How well do first-principles methods describe RbAuTe (P63/mmc)?

Volume. Calculations give 34.17 Å³/atom with mBEEF, 32.79 Å³/atom with r2SCAN+rVV10, 32.73 Å³/atom with HSEsol, 33.79 Å³/atom with PET-MAD-S 1.6 (machine-learned potential), 34.02 Å³/atom with hybrid DFT (HSE06), 30.68 Å³/atom with PBEsol+D3(BJ), 33.87 Å³/atom with DFT (r2SCAN), 35.25 Å³/atom with DFT-PBE, 31.26 Å³/atom with DFT (LDA), 32.92 Å³/atom with DFT-PBEsol, 33.03 Å³/atom with PET-OMAD-S (machine-learned potential), 35.32 Å³/atom with PET-OMat-S (machine-learned potential) and 33.88 Å³/atom with HSE12s. In the lab it is 32.81 Å³/atom (diffraction).

Lattice constant c. Calculations give 10.47 Å with DFT (r2SCAN) and 10.39 Å with DFT-PBEsol. Experiment gives 10.375 Å (diffraction).

Lattice constant a. Calculations give 4.684 Å with DFT-PBEsol and 4.734 Å with DFT (r2SCAN). In the lab it is 4.681 Å (diffraction).